When rhombohedral MgGeS3 [R-3] is calculated with DFT-HSE06, the computed E_gap is 1.86 eV.

When cubic ordered PbGe0.25Sn0.75 [P-43m] is calculated with PET-OMat-S (machine-learned potential), the G_Hill is 11.38 GPa, the Hill Young's modulus EH is 30.42 GPa, the elastic constant C11 is 40.69 GPa, the elastic constant C12 is 26.08 GPa, the elastic constant C44 is 15.32 GPa and the Poisson's ratio (Voigt–Reuss–Hill average) is 0.336.

We ran DFT-r2SCAN on NaYAs2O7 [C2] (remark: without LO-TO splitting) and found that its highest optical phonon frequency at Γ is 913 cm^-1.

We ran DFT-r2SCAN on trigonal ScAl2F9 [P-3m1] and found that its highest zone-center phonon frequency of the computed cell is 738.5 cm^-1 and its AlF3–ScF3 mixing energy (Pm-3m endmembers as reference) is 5.157 meV/atom.

We ran DFT-r2SCAN on CoNiCuAl3 [P3m1] (+0.8% biaxial strain in the (11-20) plane) and found that its unit-cell edge length a is 4.080 Å, its cell parameter along the c axis is 5.058 Å, its D_calc is 6.007 g/cc, its nearest-neighbor distance averaged over all atoms is 2.466 Å, its d_min(Co–first shell) is 2.482 Å and its longest Co–neighbour distance in the first coordination sphere is 2.885 Å.

We ran HSEsol on tetragonal PdB [P4/nmm] and found that its computed E_gap is 0.00 eV.

We ran DFT-PBEsol on trigonal Cs3H2F [P-3m1] and found that its cell volume per atom is 28.8 Å3/atom.

We ran r²SCAN+SOC on tetragonal RhPt2Sn [P4/mmm] (ε_[110] = -1.2%, uniaxial) and found that its cell volume per atom is 15.7 Å3/atom.

We ran DFT-HSE06 on monoclinic CsK2RbAu2P2 [Pm] ((001)-plane biaxial strain: -2%) and found that its computed lowest direct bandgap is 1.456 eV, its energy relative to the unstrained structure is 1.590 meV/atom and its mean in-plane stress σ∥ (positive = tensile) is -0.411 GPa.

We ran r²SCAN+D3(BJ)-ATM on Li2O [P42/mnm] and found that its lowest zone-centre optic mode frequency (negative when imaginary) is 142.5 cm^-1, its relative permittivity εr (electronic contribution, averaged over directions) is 2.811, its orientationally averaged refractive index in the long-wavelength limit is 1.677 and its birefringence Δn (ne − no) is -0.126. When Li2O (Fm-3m) is measured, the electronic permittivity is 2.68 (infrared reflectivity). When Li2O (cubic, Fm-3m) is measured, the refractive index is 1.644 (at 589 nm, 298 K).

We ran DFT-PBEsol on trigonal Rb2LaScS4 [P-3m1] (in the unit cell of Rb2YScS4) and found that its static relative permittivity is 13.6.

We ran DFT-r2SCAN on MnP-type nickel monosilicide [Pnma] ((001)-plane biaxial strain: +3%) and found that its unit-cell edge length a is 5.275 Å, its unit cell dimension b is 3.443 Å, its cell parameter along the c axis is 5.398 Å, its D_calc is 5.879 g/cc, its nearest-neighbor distance averaged over all atoms is 2.284 Å and its d_min(Si–first shell) is 2.284 Å. Experimentally, NiSi (Pnma) has a = 5.18, b = 3.34, c = 5.62 Å (diffraction, on the paper's own axes). Experimentally, unstrained NiSi (B31 (MnP type), Pnma) has a density of 5.86 g/cm³.

We ran DFT-r2SCAN on tetragonal MgZnGeSe4 [I-4] and found that its D_calc is 4.351 g/cc, its nearest-neighbor distance averaged over all atoms is 2.411 Å, its unit-cell edge length a is 5.928 Å, its cell parameter along the c axis is 10.39 Å and its average of the 4 shortest interatomic distances from the Mg site is 2.585 Å.

We ran DFT-PBEsol on monoclinic Ag2CdSiSSe3 [Cm] ((001)-plane biaxial strain: -1%) (remark: without LO-TO splitting) and found that its highest optical phonon frequency at Γ is 466 cm^-1.

When NbMoSSe3 [P3m1] is calculated with r²SCAN-L, the average DOS within approximately ±0.2 eV of the Fermi level is 0.477 states/eV per atom.

We ran DFT-PBEsol on CuV2Te4 [C2/m] and found that its magnetization M is 0.49 Bohr magnetons per atom.